NiSnNb2O8 in C2/m; PBE+U; magnetization M: 0.17 μ_B/atom
AlCl3 in Pm-3m; PBE+D3(BJ); calculated minimum direct band gap: 1.377 eV
Ir2CoNiSi4 in Pm; GGA-PBE; V/N: 13.4 Å³ per atom
La2YAlO6 in R-3; SevenNet-0+D3(BJ) (machine-learned potential); lowest zone-center optical phonon frequency (negative if imaginary): 86.61 cm^-1
BaCaTi2O6 in P4mm; GGA-PBE; elastic constant C33: 40.85 GPa; elastic constant C44: 42.26 GPa; isotropic aggregate V_S: 3.018 km/s; Debye characteristic temperature from elastic data: 423.7 K
Al2Cu in P-3m1; GGA-PBE; V/N: 14.8 Å³ per atom; vs experiment: Al2Cu (I4/mcm): volume 14.96 Å³/atom (diffraction)
Al3GaAs4 in P-43m, +3% biaxial strain in the (111) plane; GGA-PBEsol (remark: doubtful: it includes the strain energy of another functional's geometry); strain energy per atom: 26.81 meV atom⁻¹
ordered Si0.5Ge0.5O2 in P21, -3% isotropic strain within the (001) plane; CHGNet 0.3.0 (machine-learned potential); V/N: 15.3 Å³ per atom
ZrSnSSe3 in P3m1, +2.4% biaxial strain in the (0001) plane; r²SCAN+rVV10; directionally averaged hole effective mass (harmonic mean): 0.649 m0; strain energy per atom: 12.69 meV atom⁻¹; mean biaxial stress (tension positive): 3.202 GPa
Ti2CN in R-3m; GGA-PBEsol; V/N: 9.6 Å³ per atom
ordered Sn0.5Ge0.5Se in P21/m, ordering with Pm symmetry, 0% of pairs unlike; rev-vdW-DF2; V/N: 25.4 Å³ per atom
InGa2Sb2As in Imm2; PET-OMat-S (machine-learned potential); Debye characteristic temperature from elastic data: 237.1 K
NbSe2F in Amm2, at 2 GPa; GGA-PBE; V/N: 26.6 Å³ per atom
Ruddlesden–Popper K2NiF4, shear strain of +4.5% between the [100] and [001] directions; SevenNet-0 (machine-learned potential); strain energy per atom: 1.542 meV atom⁻¹; shear stress: 0.710 GPa
Sr2HfTiO6 in Amm2, -1.5% biaxial strain in the (001) plane; GLLB-SC (remark: doubtful); directionally averaged hole effective mass (harmonic mean): 1.908 m0
Ga2B2N3P in P3m1; PBE+D3(BJ); formation energy: -0.13 eV atom⁻¹
MgFeBO4 in Pnma; PBE+U; unit-cell edge length a: 9.374 Å; cell length b: 3.124 Å; c-axis lattice parameter: 9.479 Å; vs experiment: a = 9.28, b = 9.422, c = 3.115 Å (orthorhombic warwickite, single crystal, 296 K, X-ray diffraction, on the paper's own axes)
In2GeSiO7 in Cm, +2% isotropic strain within the (001) plane; HSE06@PBE; calculated band gap: 4.13 eV
BaPbTi2O6 in Pmm2, +1.5% biaxial strain in the (100) plane; HSE; calculated minimum direct band gap: 4.072 eV
VS2, sheet; GGA-PBE; mean nearest-neighbor separation: 2.364 Å; vertical distance between the top and bottom atoms: 2.980 Å; unit-cell edge length a: 3.178 Å; ⟨d⟩ from the V site to its 6 NNs: 2.364 Å
GeSi2 in C2/m, +3% biaxial strain in the (001) plane; PW91; calculated band gap: 0.24 eV
NaSb in P21/c, -0.8% isotropic strain within the (100) plane; r²SCAN; d_max from Na to its first coordination shell: 3.593 Å; lattice strain perpendicular to the (100) planes: 0.495 %
VNb2TaO8 in P2/m; LDA; near-Fermi-level density of states (DOS, window half-width ≈ 0.4 eV): 0.511 states/eV per atom; spin polarization near the Fermi level: 28.20 %; highest spin moment of any atom: 1.665 Bohr magnetons
As2Te3, nanosheet; GGA-PBEsol; lowest zone-center optical phonon frequency (negative if imaginary): 37.07 cm^-1